CaO$_3$Pb (R3c, no. 161) was studied in r²SCAN, where its energy of formation equals -1.94 eV/atom.

Within G₀W₀@HSE06 with spin-orbit coupling, BiCdGaSe (P6$_3$mc, no. 186) (start: HSE06) is found to have a margin of the class by G0W0 of 0.57 eV, an inversion energy by G0W0 (negative if inverted) of -0.57 eV and a lasting inversion energy by G0W0 of -0.57 eV.

N$_2$Ta$_3$ (Pmn2$_1$, no. 31) was studied in r²SCAN, where its volume equals 12.3 Å³/atom.

Co$_2$Ru$_6$V$_3$Zn (P-3m1, no. 164) (double counting: fixed, bands: pbesol, kelvin: 600) was studied in PBEsol+DMFT at 600 K with a fixed double counting, paramagnetic, where its paramagnet's gap by DMFT equals 0.0 eV, its mass enhancement by DMFT equals 2.29, its electronic heat capacity coefficient γ by DMFT, per formula unit equals 116.6 mJ/(mol K²), its paramagnet's largest lasting local moment along one axis by DMFT equals 1.28 μB and its largest instantaneous local moment along one axis by DMFT equals 1.79 μB.

AlAs$_2$BaCu (I-4m2, no. 119) was studied in r²SCAN, where its net moment equals 0.00 μB/atom.

Ni7IrTa4Te8 (Cm) was studied in r2SCAN+rVV10, where its energy of formation equals -0.39 eV/atom.

Within r²SCAN, AuBiW$_5$ (P3m1, no. 156) is found to have a density of 16.89 g/cm³, an energy above competing phases of 59 meV/atom, a cohesive energy of 6.45 eV/atom and a states at Fermi level of 0.42 per eV per atom.

Nb$_3$O$_6$Y (R32, no. 155) was studied in r²SCAN, where its bulk modulus equals 170 GPa.

Within r²SCAN, a (11-20) slab of Ba$_6$F$_{14}$Mg (R-3, no. 148) is found to have a surface energy of 0.39 J/m2.

Within r2SCAN+rVV10, CuInN$_4$SiSn$_2$ (P2$_1$/c, no. 14) is found to have a calculated least direct gap of 1.28 eV.

Within r2SCAN with spin-orbit coupling in second variation, Fe$_4$Re (Fmmm, no. 69) is found to have an orbital moment of the most magnetic atom in r2SCAN of 0.046 μB.

O$_5$PtY$_2$ (Cc, no. 9) was studied in r²SCAN, where its volume equals 13.0 Å³/atom.

Within PBEsol+DMFT at 600 K with a fixed double counting, paramagnetic, AlTi$_6$V$_9$ (Pm-3m, no. 221) (double counting: fixed, bands: pbesol, kelvin: 600) is found to have a paramagnet's gap by DMFT of 0.0 eV, a mass enhancement by DMFT of 1.62, an electronic heat capacity coefficient γ by DMFT, per formula unit of 136.3 mJ/(mol K²), a paramagnet's largest lasting local moment along one axis by DMFT of 0.93 μB and a largest instantaneous local moment along one axis by DMFT of 2.15 μB.

Within r²SCAN, HfN (P6$_3$/mmc, no. 194) is found to have a volume of 11.6 Å³/atom. When HfN (Fm-3m) is measured, the volume is 11.53 Å³/atom (diffraction).

B$_6$W (C2/m, no. 12) was studied in r²SCAN, where its density equals 6.99 g/cm³, its energy above competing phases equals 106 meV/atom, its cohesive energy equals 6.52 eV/atom and its states at Fermi level equals 0.10 per eV per atom.

Within r²SCAN, MnAu2Sn3 (P3m1) is found to have a largest atomic moment of 4.24 μB, a magnetisation of 0.33 T and a size of the spin polarisation at Fermi level of 10 %.

Within r²SCAN, HfSn$_3$ (Pmmm, no. 47) is found to have a density of 8.58 g/cm³, an energy above competing phases of 42 meV/atom, a cohesive energy of 4.19 eV/atom and a states at Fermi level of 0.31 per eV per atom.

Within r²SCAN, cubic Laves phase Co$_2$Sc (no spin) is found to have a bulk modulus of 177 GPa.

Within r²SCAN, Al$_2$LaV (P6$_3$/mmc, no. 194) is found to have a volume of 21.1 Å³/atom.

Within r²SCAN, Mn$_2$Te$_4$Ti (C2/m, no. 12) is found to have a shear modulus of 25 GPa and a Young's modulus of 64 GPa.

Within r²SCAN, In$_3$N$_5$Y$_2$ (Cmc2$_1$, no. 36) is found to have an energy of formation of -0.74 eV/atom.

Within r²SCAN, a (100) slab of Co$_4$In$_3$LiPd$_2$Zr$_2$ (Immm, no. 71) is found to have a work function of 4.19 eV.

Within r²SCAN, H$_7$LaMg$_2$ (P4$_1$2$_1$2, no. 92) is found to have a shear modulus of 48 GPa and a Young's modulus of 116 GPa.

Within r2SCAN+rVV10, CuPd2F6 (P21/c) is found to have a largest atomic moment of 1.35 μB, a magnetisation of 0.00 T and a lead of parallel spins over the best other order of -75 meV per magnetic atom.

Within HSE, Cl$_4$Cu$_3$Te$_4$ (Cmce, no. 64) is found to have a calculated band gap of 1.26 eV.

Within r²SCAN, Pt4Ge5 (P21/m) is found to have a volume of 17.4 Å³/atom.

N$_3$Ti$_2$Zr$_2$ (C2/m, no. 12) was studied in PBEsol+DMFT at 600 K with a fixed double counting, paramagnetic, where its paramagnet's gap by DMFT equals 0.0 eV, its mass enhancement by DMFT equals 1.11, its electronic heat capacity coefficient γ by DMFT, per formula unit equals 9.1 mJ/(mol K²), its largest instantaneous local moment along one axis by DMFT equals 1.52 μB and its paramagnet's largest lasting local moment along one axis by DMFT equals 0.09 μB.

ZnSnP2 (Pna21) was studied in r²SCAN, where its calculated least direct gap equals 1.26 eV. Measurements on ZnSnP2 (chalcopyrite, I-42d) find a band gap of 1.45 eV.

FeO$_6$Se$_2$Sn (P-1, no. 2) was studied in r2SCAN+U+rVV10, where its net moment equals 0.00 μB/atom.

Within r2SCAN+rVV10, ISV (P2$_1$/m, no. 11) (remark: the magnetic order is undecided) is found to have a net moment of 0.67 μB/atom.

Within r²SCAN, AlCo$_4$GaU$_4$ (Pmmm, no. 47) (remark: the magnetic order is undecided) is found to have a net moment of 0.00 μB/atom.

Within r²SCAN, Ag$_2$Fe$_5$NaS$_9$ (P2$_1$, no. 4) is found to have an energy of formation of -0.55 eV/atom.